Simulation summary

Task: estimate the r2SCAN + spin-orbit coupling result for p-type conduction in antimony telluride in P-3m1, no. 164 (remark: The undoped crystal's own electrons and holes change the coefficient by 10 μV/K or more up to 10¹⁸ per cm³ at 300 K, up to 10¹⁹ at 600 K and up to 10²⁰ at 900 K, and the second set's often at heavier doping and lower temperature too. Those values hang on the gap, and on giving electrons and holes the same relaxation time. r2SCAN usually makes a gap too narrow. HSE06 gives these bands a gap of 0.16 eV).
Answer: peak thermoelectric power factor per relaxation time at 300 K for a thermopower magnitude of 100 μV/K or more 11 ×10¹⁰ W/(m K² s)

Task: estimate the r²SCAN result for spinel magnesium scandium selenide in Fd-3m, no. 227 (for T = 300 K).
Answer: size of cubic forces relative to harmonic forces in per cent for classical thermal motion 19, % of heat-carrying phonon scattering from 4ph processes 8 and tunnelling contribution as a percentage of thermal conductivity 4

Q: What does r²SCAN give for CaGaO(BO3) in Ccc2, no. 37?
A: The root mean square displacement (RMSD) of Ca along the crystallographic a axis at 298 K is 0.087 Å, the root mean square displacement (RMSD) of Ca along the crystallographic b axis at 298 K is 0.089 Å, the rms displacement of Ca along c at 298 K is 0.094 Å, the root mean square displacement (RMSD) of Ga along the crystallographic a axis at 298 K is 0.087 Å, the root mean square displacement (RMSD) of Ga along the crystallographic b axis at 298 K is 0.091 Å and the rms displacement of Ga along c at 298 K is 0.070 Å.

Q: What does r2SCAN and HSE06 give for Cs2KCuF6 in Fm-3m, no. 225?
A: The high-frequency dielectric constant ε_∞ is 2.44, the ε_ionic is 3.85, the RI is 1.56, the double refraction is 0.000, the electronic zero-frequency reflectivity R(0) is 0.048 and the electronic dipole polarizability is 13.9 Å³ per formula unit.

Task: estimate the PBEsol+U result for ZnVO3 in Cmcm, no. 63.
Answer: static k value 8.4

Task: estimate the HSE06 + spin-orbit coupling result for electrons in BaSbO(BO3) in Pnma.
Answer: thermoelectric power at 300 K and a carrier density of 1e+18 cm⁻³ -545 μV/K, thermoelectric power at 300 K and a carrier density of 1e+19 cm⁻³ -349 μV/K, thermoelectric power at 300 K and a carrier density of 1e+20 cm⁻³ -169 μV/K and thermoelectric power at 300 K and a carrier density of 1e+21 cm⁻³ -79 μV/K

Task: estimate the r²SCAN result for Pd5Cu4 in I4/mmm, no. 139.
Answer: formation energy per atom -0.08 eV per atom

Task: estimate the r²SCAN result for TiSnO4 in Cm (at 600 K).
Answer: size of cubic forces relative to harmonic forces in per cent for classical thermal motion 20, % of heat-carrying phonon scattering from 4ph processes 12 and tunnelling contribution as a percentage of thermal conductivity 22

Task: estimate the HSE06 + spin-orbit coupling result for NbIrSi in Pnma, no. 62.
Answer: undoped thermopower at 300 K with ∇T along c 8 μV/K, undoped thermopower at 600 K with ∇T along c 11 μV/K and undoped thermopower at 900 K with ∇T along c 13 μV/K

Task: estimate the r²SCAN result for KFe2Se3 in Cmcm, no. 63 (for T = 300 K).
Answer: intragranular κ_lat along the a axis (grain size 100 nm) 0.24 W/m·K, b-axis lattice thermal conductivity of a single 100 nm grain 0.16 W/m·K and single-grain lattice thermal conductivity κ_l (c axis, 100 nm grain) 1.2 W/m·K

Task: estimate the r²SCAN result for YGeF7 in P21/c, no. 14 (for T = 300 K).
Answer: size of cubic forces relative to harmonic forces in per cent for classical thermal motion 16, % of heat-carrying phonon scattering from 4ph processes 9 and tunnelling contribution as a percentage of thermal conductivity 15

Q: What does HSE06 + spin-orbit coupling give for p-type conduction in LiGa(NH2)4 in P21, no. 4?
A: The thermoelectric power at 300 K and a carrier density of 1e+18 cm⁻³ is 623 μV/K, the thermoelectric power at 300 K and a carrier density of 1e+19 cm⁻³ is 425 μV/K, the thermoelectric power at 300 K and a carrier density of 1e+20 cm⁻³ is 233 μV/K and the thermoelectric power at 300 K and a carrier density of 1e+21 cm⁻³ is 78 μV/K.

Task: estimate the r2SCAN+rVV10 and HSE06 result for Cs2RhOCl5 in Cmcm.
Answer: frequency of the strongest IR mode 312 cm-1, intensity of the strongest IR band 237 km/mol, total infrared absorption intensity 843 km/mol and highest polar LO phonon frequency 782 cm-1

Measurements on Cr2S3 (R-3) find a highest zone-centre phonon of 363.5 cm⁻¹ (powder, Raman).
Q: What does PBEsol+U give for rhombohedral chromium(III) sulfide (remark: without LO-TO splitting)?
A: The highest phonon wavenumber at q = 0 (without LO–TO splitting) is 367 cm-1.

Task: estimate the r2SCAN + spin-orbit coupling result for conduction electrons in SrAlB3O7 in Cmme, no. 67.
Answer: max. power factor/τ (T = 300 K) 3.9 ×10¹⁰ W/(m K² s), max. power factor/τ (T = 600 K) 12 ×10¹⁰ W/(m K² s) and max. power factor/τ (T = 900 K) 22 ×10¹⁰ W/(m K² s)

Q: What does HSE06 + spin-orbit coupling give for p-type conduction in SrYCuTe2Se in Cmcm, no. 63?
A: The max. power factor/τ (T = 300 K) is 5.0 ×10¹⁰ W/(m K² s), the max. power factor/τ (T = 600 K) is 15 ×10¹⁰ W/(m K² s) and the max. power factor/τ (T = 900 K) is 25 ×10¹⁰ W/(m K² s).

Measurements on FeS2 (Pa-3) find a Debye temperature of 645 K (from Debye-type fit to thermal expansion).
Task: estimate the r²SCAN result for pyrite iron disulfide.
Answer: maximum phonon frequency 461 cm-1, ⟨ω_ph⟩ 327 cm-1, Debye temperature from the mean lattice vibrational frequency 627 K, max. phononic bandgap width 0 cm-1, zero-point vibrational energy 60.8 meV/atom and c_V(298 K) 0.505 J g⁻¹ K⁻¹

Q: What does HSE06 + spin-orbit coupling give for conduction electrons in Cd2SnSiAs4 in I-4, no. 82?
A: The thermoelectric power at 300 K and a carrier density of 1e+18 cm⁻³ is -156 μV/K and the thermoelectric power at 300 K and a carrier density of 1e+19 cm⁻³ is -48 μV/K.

Q: What does r²SCAN give for lithium thioindate in Pna21, no. 33?
A: The Fröhlich α for holes is 1.8 and the electron Fröhlich coupling constant is 0.92.

Q: What does r²SCAN give for SrPtSbO6 in P312, no. 149?
A: The average on-site harmonic force constant for strontium is 86 N/m, the average on-site harmonic force constant for platinum is 688 N/m, the average on-site harmonic force constant for antimony is 441 N/m and the average on-site harmonic force constant for oxygen is 208 N/m.

Q: What does r²SCAN give for DyMgIn in P-62m, no. 189?
A: The intraband plasma frequency Ω_p is 1.8 eV, the root-mean-square Fermi velocity is 0.49 ×10⁶ m/s, the Fermi-level density of states g(E_F) summed over spin is 0.13 per eV per atom, the EPC constant λ is 0.09, the transport EPC parameter is 0.10 and the median phonon energy weighted by α_tr²F(ω)/ω is 12 meV.

Task: estimate the r²SCAN result for BiGaTeO6 in P312 (at 300 K).
Answer: phonon frequency below which 50% of the heat is carried 64 cm-1 and phonon frequency below which 90% of the heat is carried 278 cm-1

Q: What does r2SCAN+rVV10 give for Ag3NbTe4 in P-43m, no. 215?
A: The one-dimensional rms displacement of Ag atoms at 0 K is 0.049 Å, the one-dimensional rms displacement of Nb atoms at 0 K is 0.038 Å and the one-dimensional rms displacement of Te atoms at 0 K is 0.043 Å.

Q: What does r²SCAN give for YRhZn in Pnma, no. 62?
A: The relative increase in electrical resistivity with temperature at 300 K is 0.35 % per K, the specific electrical resistance at 77 K is 5.6 micro-ohm cm, the 8 nm wire resistivity at 300 K along the best of three axes is 31 micro-ohm cm, the 300 K current-weighted mean free path of conduction electrons is 6.1 nm, the Drude relaxation time at 300 K is 11 fs and the electron thermal conductivity k_e at 300 K (WF law) is 25 W/m·K.